First-principles data

Formula  Space group  Functional  F ion's valence in the Hubbard-I limit  Energy to bring an electron from the filled bands into the f shell, in the Hubbard-I limit [eV]
Tm2Ni2Cd3  No. 65  the Hubbard-I limit (on PBEsol, with multiplets scaled to measurement)  3  2.0